r2SCAN+D3(BJ) predicts that Ga5InS4SeTe in Cm has a cell volume per atom of 24 Å³/atom.
PBEsol gives η-manganese(II) nitride (remark: not the ground state) a N(E) within ~0.2 eV of EF of 0.709 states/eV per atom, a spin polarization ratio near the Fermi energy of -30.08 % and a largest on-site spin moment of 2.446 μB. Measurements on Mn3N2 (I4/mmm) find an ordered moment of 3.4 μB (for Mn, 11 K, neutron powder diffraction).